First-principles data

HgZnS2 (space group P63mc, #186) was studied in PBE0@PBE, where its theoretical band gap equals 2.06 eV.
Within PBEsol, Ta2O5 (space group Cmmm, #65) (remark: without LO-TO splitting) is found to have a highest Γ-point phonon frequency of 849 cm^-1.
Within r2SCAN, HgMg3S3Se (space group P3m1) (on the lattice of HgCd3S3Se) is found to have a theoretical band gap of 1.07 eV.
Within SCAN, MgZn3O4 (space group Amm2, #38) (-3.6% biaxial strain parallel to (010)) is found to have a mh* (harmonic average over directions) of 0.735 m_0.
Ca2TiSnO6 (space group P4/mmm, #123) was studied in LDA (remark: without LO-TO splitting), where its highest Γ-point phonon frequency equals 873 cm^-1.
CuZr (space group Cm, #8) (-3% biaxial strain parallel to (010)) was studied in MACE-MPA-0 (machine-learned potential), where its atomic volume equals 17.3 A^3/atom.
Within r2SCAN, β-Zn2V2O7 (space group C2/m) (-1.2% uniaxial strain along [100]) is found to have a length of lattice vector a of 6.421 Å, a unit-cell parameter b of 8.532 Å, a unit-cell edge length c of 4.991 Å, a ρ of 4.313 g/cm^3, a mean NN distance of 1.771 Å and a smallest first-neighbour distance of vanadium of 1.701 Å.
Within PBEsol, RuTaO4 (space group Cmmm, #65) is found to have an E_form of -1.98 eV/atom.
Mg4Bi2Se (space group P4/mmm, #123) was studied in PET-OMat-S (machine-learned potential), where its lowest zone-centre optic mode frequency (negative when imaginary) equals -114.5 cm^-1.
Within AM05, Mg2SnGeO6 (space group R3, #146) is found to have an electron effective mass of 0.31 m_0.
Mg3PdCu8 (space group P-4m2, #115) (strained +2.25% in shear between [100] and [001]) was studied in EAM (force field), where its strain energy equals 1.054 meV per atom and its τ equals 1.021 GPa.
Within PBEsol, cubic Ag2O (space group Pn-3m) (-0.75% uniaxial strain along [110]) is found to have a ρ of 7.394 g/cm^3, a mean NN distance of 2.037 Å, a smallest first-neighbour distance of oxygen of 2.036 Å, a largest O–ligand distance in the first coordination shell of 2.038 Å and an average strain perpendicular to the loading direction of 0.393 %. As measured, unstrained Ag2O (Pn-3m) has a density of 7.14 g/cm³ (298 K).
SnSi9 (space group I-4, #82) (in the GeSi9 lattice) was studied in GFN1-xTB (tight binding) (remark: doubtful), where its electron effective mass equals 0.40 m_0.
Within LDA, NiCo2Te4 (space group Fd-3m, #227) is found to have a lowest zone-centre optic mode frequency (negative when imaginary) of 89.21 cm^-1.
AlB5N5P (space group P3m1, #156) was studied in r²SCAN+D3(BJ), where its density of states within about 0.4 eV of the Fermi energy equals 0.117 states/eV per atom.
Within PBEsol, SrPbTi2O6 (space group I-42m, #121) (-0.5% biaxial strain parallel to (001)) is found to have a mh* (harmonic average over directions) of 0.989 m_0, a strain energy of 0.690 meV per atom and a mean biaxial stress (tension positive) of -1.584 GPa.
GeSnO4 (space group Cmmm, #65) (in the GeTiO4 lattice) was studied in PBE, where its ε∞ (isotropic average) equals 4.202 and its n_avg (long-wavelength limit, mean over directions) equals 2.050.
TaTi2CN2 (space group P3m1, #156) was studied in PBE, where its magnetization M equals 0.21 μB per atom.
TaWMo2N2 (space group P21/m, #11) (uniaxial strain ∥ [100]: +1.5%) was studied in PBEsol, where its theoretical band gap equals 0.00 eV.
ScGa2AlO6 (space group R3, #146) was studied in GW (G₀W₀@PBE), where its theoretical minimum direct energy gap equals 6.144 eV.
K4BiPCl12 (space group R-3m) was studied in PBEsol, where its ρ equals 2.716 g/cm^3, its mean NN distance equals 2.597 Å, its length of lattice vector a equals 7.206 Å, its unit-cell edge length c equals 33.51 Å and its mean P-site bond distance (CN = 6) equals 2.160 Å.
Within EAM (force field), CuWMoAl (space group F-43m) is found to have a lowest zone-centre optic mode frequency (negative when imaginary) of 158.7 cm^-1.
Within PBE, Ga5N2P2As (space group Cm) is found to have an E_form of -0.25 eV/atom.
Mg3ZnO4 (space group R-3m, #166) (uniaxial strain ∥ [11-20]: -0.5%) was studied in PBE (remark: without LO-TO splitting), where its highest Γ-point phonon frequency equals 632 cm^-1.
Within SevenNet-0 (machine-learned potential), Ta2WRu9 (space group P4/mmm, #123) is found to have an E_form of -0.17 eV/atom.
Within PBEsol, Ba2SrTi3O9 (space group Cmmm) (+2% biaxial strain in the (001) plane) is found to have an electron effective mass of 0.58 m_0.
ScGe2SbTe5 (space group P3m1, #156) (+1.5% biaxial strain parallel to (0001)) was studied in rev-vdW-DF2, where its mh* (harmonic average over directions) equals 0.126 m_0, its strain energy equals 3.163 meV per atom and its mean biaxial stress (tension positive) equals 1.158 GPa.
Within optB88-vdW, MgCrO4 (space group Cmcm, #63) is found to have an electron effective mass of 2.73 m_0.
HgSO4 (space group Pmn21, #31) was studied in PBE, where its theoretical band gap equals 1.45 eV. Experiment gives it a band gap of 4.13 eV (298 K, UV-Vis-NIR transmittance).
Y2MnCoPb2 (space group P-4m2, #115) was studied in PBE, where its D(EF) equals 0.703 states/eV per atom, its electron spin polarization in an energy window around EF equals 25.20 % and its largest local magnetic moment (spin contribution) equals 3.393 μ_B.
Within mBJ, HfSnGe2O8 (space group Cmm2, #35) (under biaxial strain of +2.4% in the (010) plane, other dimensions fixed) is found to have a mh* (harmonic average over directions) of 2.189 m_0.
Within r2SCAN, ScIn4Al3N8 (space group Pm, #6) (in the ScGa4Al3N8 lattice) is found to have a mh* (harmonic average over directions) of 0.791 m_0.